When CdAlBiTe (cadmium aluminum bismuth telluride) (#160) is calculated with B3LYP, the cell volume per atom is 35 A^3/atom. We ran r2SCAN meta-GGA on B2 ScIr (#221) and found that its cell volume per atom is 17 A^3/atom. As measured, it has a volume of 16.48 Å³/atom (diffraction). When MgZn2-type ThMn2 is calculated with r2SCAN meta-GGA, the cell volume per atom is 20 A^3/atom. We ran r2SCAN meta-GGA on alpha-NaMnO2 and found that its cell volume per atom is 11 A^3/atom. Experimentally, it has a volume of 10.70 Å³/atom (diffraction). When CaGdO2 (calcium gadolinium oxide) (#166) is calculated with r2SCAN meta-GGA, the cell volume per atom is 14 A^3/atom. When the V-Mn-Al compound V3Mn4Al (#47) is calculated with r²SCAN+rVV10, the cell volume per atom is 13 A^3/atom. We ran HSE06 hybrid DFT on Cd5OS4 (I-4m2) and found that its cell volume per atom is 23 A^3/atom. We ran r2SCAN meta-GGA on Sc3Fe7B2 (scandium iron boride) (#166) and found that its cell volume per atom is 13 A^3/atom. When La3Ni2Ge2 (lanthanum nickel germanide) (#71) is calculated with r2SCAN meta-GGA, the cell volume per atom is 24 A^3/atom. When Y2(CN2)3 (#167) is calculated with r2SCAN meta-GGA, the cell volume per atom is 16 A^3/atom. We ran r²SCANh on CoCr2O4 spinel and found that its cell volume per atom is 10 A^3/atom. In experiments on it, the volume is 10.34 Å³/atom (diffraction). When Mg7NiO8 (magnesium nickel oxide) (#123) is calculated with r²SCAN+U, the cell volume per atom is 9 A^3/atom. When Tm4Os7Ge6 (thulium osmium germanide) (#229) is calculated with r2SCAN meta-GGA, the cell volume per atom is 17 A^3/atom. We ran HSEsol on Ca2Ti3O8 (C2/m) and found that its cell volume per atom is 12 A^3/atom. We ran r2SCAN meta-GGA on BeCdGe2As4 (#82) and found that its cell volume per atom is 22 A^3/atom. When PrSn2 (Cmmm) is calculated with r2SCAN meta-GGA, the cell volume per atom is 29 A^3/atom. We ran rev-vdW-DF2 on 9R Li (#166) and found that its cell volume per atom is 20 A^3/atom. Experiment gives it a volume of 21.06 Å³/atom (20 K, diffraction). When FeCo5Ga2 (P4/mmm) is calculated with revTPSS, the cell volume per atom is 11 A^3/atom. When AgCuCdSnS4 (I-4) is calculated with HSE06 hybrid DFT, the cell volume per atom is 23 A^3/atom. When Pb3S2Br2 (#12) is calculated with optB86b-vdW, the cell volume per atom is 32 A^3/atom. We ran r2SCAN meta-GGA on DyScS3 (Pnma) and found that its cell volume per atom is 21 A^3/atom. We ran r²SCAN+rVV10 on TaV4Sb4 (tantalum vanadium antimonide) (#87) and found that its cell volume per atom is 19 A^3/atom. We ran r2SCAN meta-GGA on MgHf3N (magnesium hafnium nitride) (#63) and found that its cell volume per atom is 18 A^3/atom. When Ca2TmTaO6 (Imm2) is calculated with r2SCAN meta-GGA, the cell volume per atom is 14 A^3/atom.